DFT results

| compound | space group | case | functional | remark | result | lab value |
|---|---|---|---|---|---|---|
| HgCdSeTe | P3m1 | ε_[0001] = -0.5%, uniaxial | PBEsol | without LO-TO splitting | highest Γ-point phonon frequency 162 cm-1 | - |
| Ge2SSe | R-3m | - | r2SCAN | - | E$_{form}$ -0.1 eV per atom | - |
| Ta$_2$ScYO$_8$ | P2 | ε = +2% along [010], all other strain components zero | PBEsol | - | E(ε) − E(0) 2.418 meV/atom; uniaxial stress (+ tensile, − compressive) 3.587 GPa | - |
| W$_2$CSi | R$\bar{3}$m | - | PET-OMAD-S (machine-learned potential) | - | E$_{form}$ 0.0 eV per atom | - |
| α-titanium | - | - | PBE | - | lowest Γ-point phonon frequency excluding acoustic modes (imaginary reported as negative) 125.8 cm-1 | - |
| TaZrHfN$_3$ | P$\bar{3}$m1 | - | PET-OMat-S (machine-learned potential) | - | incompressibility 268 GPa | - |
| In$_2$Sc$_3$N$_5$ | R$\bar{3}$m | - | MACE-MPA-0+D3(BJ) (machine-learned potential) | - | lowest Γ-point phonon frequency excluding acoustic modes (imaginary reported as negative) 78.96 cm-1 | - |
| VTiO$_4$ | I$\bar{4}$m2 | - | SevenNet-0 (machine-learned potential) | - | lowest Γ-point phonon frequency excluding acoustic modes (imaginary reported as negative) -76.46 cm-1 | - |
| CsCl-type nickel monoaluminide | - | -0.8% equibiaxial strain in (111) | EAM (force field) | - | volume 11 Å3/atom | unstrained NiAl (Pm-3m): volume 11.96 Å³/atom (diffraction) |
| PbGeF$_8$ | C2/m | - | LDA | - | E$_{form}$ -2.2 eV per atom | - |
| Ni$_3$PdGe$_4$ | Pm | under 6 GPa | PBE | - | volume 14 Å3/atom | - |
| VTaSi$_4$ | P2 | +1% equibiaxial strain in (001) | LDA | - | computed band gap E$_g$ 0.0 eV | - |
| MoSi | Cmmm | - | revPBE | - | volume 15 Å3/atom | - |
| Pt$_2$Ti$_2$GeSi | R3m | +1.6% equibiaxial strain in (0001) | PBE | - | volume 18 Å3/atom | - |
| Li2SrTaNbS7 | Cmmm | - | PBEsol | - | E$_{form}$ -1.1 eV per atom | - |
| Ga4AlP5 | Cm | - | WC | doubtful: it includes the strain energy of another functional's geometry | E$_{form}$ -0.4 eV per atom | - |